According to GGA-PBE, Au3In4Sn2 (space group P-3m1, No. 164) (+0.75% uniaxial strain along [0001]) has a DOS near EF (about ±0.2 eV) of 0.365 states/eV per atom. Experiment gives unstrained FeB (Pnma) an ordered moment of 1.1 μB (for Fe, 4 K, magnetisation). According to GGA-PBEsol, β-FeB (space group Pnma, No. 62) (+1% biaxial strain in the (001) plane) has a DOS near EF (about ±0.2 eV) of 0.813 states/eV per atom, a spin polarisation of the electronic states near the Fermi level of -71.82 % and a largest local spin magnetic moment μ_spin of 1.241 Bohr magnetons. At the GGA-PBE level, FeSi (space group P6/mmm) shows a DOS near EF (about ±0.2 eV) of 0.693 states/eV per atom, a spin polarisation of the electronic states near the Fermi level of -60.69 %, a largest local spin magnetic moment μ_spin of 1.243 Bohr magnetons and a ΔE (vs. P213 phase) of 196.9 meV atom⁻¹. According to GGA-PBE, La2RuAlO6 (space group I4/m, No. 87) (-0.5% biaxial strain in the (001) plane) has a DOS near EF (about ±0.2 eV) of 0.429 states/eV per atom, a spin polarisation of the electronic states near the Fermi level of -89.24 % and a largest local spin magnetic moment μ_spin of 0.680 Bohr magnetons. According to GGA-PBEsol, CSi7 (space group Pm, No. 6) (-4.5% uniaxial strain along [100], other dimensions held) has a DOS near EF (about ±0.2 eV) of 0.098 states/eV per atom. According to LDA, GeSi5C2 (space group R3m, No. 160) (+2% biaxial strain in the (0001) plane, other dimensions held) has a DOS near EF (about ±0.2 eV) of 0.224 states/eV per atom. Experiment gives Co (P63/mmc) an ordered moment of 1.71 μB (powder, for Co). According to GGA-PBE, α-Co has a DOS near EF (about ±0.2 eV) of 0.869 states/eV per atom, a spin polarisation of the electronic states near the Fermi level of -66.11 % and a largest local spin magnetic moment μ_spin of 1.714 Bohr magnetons. At the GGA-PBEsol level, Pb3HgNbP4 (space group P-43m, No. 215) (at 8 GPa) shows a DOS near EF (about ±0.2 eV) of 0.427 states/eV per atom.